DFT results

AgAuO<sub>2</sub> in Cmcm | SCAN | theoretical smallest direct gap 1.026 eV
BaSrAu<sub>4</sub> in P6/mmm | PET-OMat-S (machine-learned potential) | elastic constant C44 17.27 GPa | Poisson's ratio (Hill average) 0.362 | longitudinal speed of sound in a polycrystal 2.521 km/s | transverse speed of sound in a polycrystal 1.174 km/s | elastic Debye temperature 129.8 K
strontium oxide in P6<sub>3</sub>/mmc, started as P63/mmc | PET-OMAD-S (machine-learned potential) | volume 20 Å³ per atom; vs experiment: SrO (Fm-3m): volume = 17.19 Å³/atom (298 K, diffraction)
Hf<sub>2</sub>NSe in P6<sub>3</sub>/mmc | SCAN+rVV10 (remark: doubtful: it includes the strain energy of another functional's geometry) | formation energy -1.5 eV per atom
Pt3Al in I4/mcm | r²SCAN | formation energy -0.7 eV per atom; vs experiment: Pt3Al (P4/mbm): formation enthalpy = -280 kJ/mol (quoted from the de Boer 1988 and Pretorius 1991 compilations)
Mg<sub>7</sub>ZnSn<sub>4</sub> in P-43m | SevenNet-0 (machine-learned potential) | longitudinal speed of sound in a polycrystal 3.682 km/s | transverse speed of sound in a polycrystal 1.800 km/s | elastic Debye temperature 203.4 K
WMoRu<sub>2</sub> in Cmmm | HSE | density of states within about 0.2 eV of the Fermi level 0.833 states/eV per atom | mean Fermi velocity 5.678 10⁵ m/s
SiGe in Fmmm, at 1 GPa | PBEsol on HSE06 bands + spin-orbit coupling (remark: doubtful) | electron mobility at 300 K (mean over directions) 5776 cm²/(V s) | hole mobility at 300 K (mean over directions) 1680 cm²/(V s)
Zr<sub>2</sub>InSn in P4/mmm | PET-OMAD-S (machine-learned potential) | lowest optical phonon at the zone centre (negative if imaginary) 86.11 cm⁻¹
Cd<sub>5</sub>HgSe<sub>4</sub>Te<sub>2</sub> in P3m1, +4.5% uniaxial strain along [11-20] | GAM | energy relative to the unstrained cell 6.146 meV/atom | uniaxial stress, positive in tension 1.413 GPa
SrBa3S4 in P4/mmm | r²SCAN | volume 32 Å³ per atom
WZrS<sub>2</sub>Se<sub>2</sub> in P3m1 | rVV10 | lowest optical phonon at the zone centre (negative if imaginary) 19.65 cm⁻¹
Ag<sub>2</sub>ZnGeTe<sub>4</sub> in I-42m | HSE (remark: doubtful) | theoretical smallest direct gap 0.375 eV
AgGaGeO4 in I-4 | TPSS | formation energy -1.4 eV per atom
Si<sub>3</sub>C in P-3m1 | HSE12s (remark: without LO-TO splitting) | highest zone-center phonon 796 cm⁻¹
NbPd<sub>2</sub>Al<sub>3</sub> in P4/mmm | PET-OMAD-S (machine-learned potential) | lowest optical phonon at the zone centre (negative if imaginary) 87.89 cm⁻¹
Ta<sub>6</sub>C<sub>5</sub> in C2/m, +2% biaxial strain in the (001) plane | r²SCAN | density of states within about 0.4 eV of the Fermi level 0.313 states/eV per atom | energy relative to the unstrained cell 15.50 meV/atom | mean in-plane stress, positive in tension 10.04 GPa
ScTi2N3 in Immm | PET-MAD-S 1.6 (machine-learned potential) | formation energy -2.1 eV per atom
Y<sub>2</sub>Rh<sub>4</sub>Ga<sub>3</sub>BC<sub>2</sub> in Amm2 | GGA-PBEsol (remark: doubtful: the cell and its end members may not have kept one structure) | energy of mixing from YRh2B2C and YRh2Ga2C in the I4/mmm structure 55.15 meV/atom
TiBrCl<sub>2</sub> in P1 | r2SCAN+D3(BJ) | volume 25 Å³ per atom
BaCuP in P-6m2 | DFT-LDA | elastic constant C44 38.62 GPa | Poisson's ratio (Hill average) 0.255 | longitudinal speed of sound in a polycrystal 4.681 km/s | transverse speed of sound in a polycrystal 2.686 km/s | elastic Debye temperature 317.6 K
Ba<sub>3</sub>As<sub>2</sub>O<sub>8</sub> in R-3m | GGA-PBEsol | theoretical band gap 4.3 eV
NiPt in Pm-3m | DFT-LDA | density of states within about 0.2 eV of the Fermi level 1.648 states/eV per atom
TaW<sub>2</sub>Mo<sub>5</sub> in I4/mmm | PET-OMat-S (machine-learned potential) | lowest optical phonon at the zone centre (negative if imaginary) 126.4 cm⁻¹